Calculated properties

Er₄GaPt₃ [Pmm2, orthorhombic] | r2SCAN | formation energy per atom: -1.25 eV/atom
InNi₂Zn [Fm-3m, cubic] | r2SCAN | formation energy per atom: -0.15 eV/atom
tin sesquisulfide [P6₃/mmc, hexagonal] | vdW-DF-cx | formation energy per atom: -0.41 eV/atom [expt.: Sn2S3 (Pnma): formation enthalpy -254.5 kJ/mol, or -0.5275 eV/atom (powder, 298 K, Knudsen effusion mass loss)]
O₈Pt₃Sn [P2/m, monoclinic] | r2SCAN | formation energy per atom: -0.89 eV/atom
Sc4TiN5 [I4/m] | PBEsol | formation energy per atom: -2.05 eV/atom
phosphorus oxynitride [I4₁/a, tetragonal] | r2SCAN | formation energy per atom: -1.26 eV/atom [expt.: PON (alloy, I-42d): formation enthalpy -371.7 kJ/mol (298 K, high-temperature solution calorimetry in sodium molybdate melt)]
Fe₅O₉Rh [P3c1, trigonal] | r2SCAN | formation energy per atom: -1.54 eV/atom
Ag₃Al₁₀Na₄Si₄ [P4/nmm, tetragonal] | r2SCAN | formation energy per atom: -0.07 eV/atom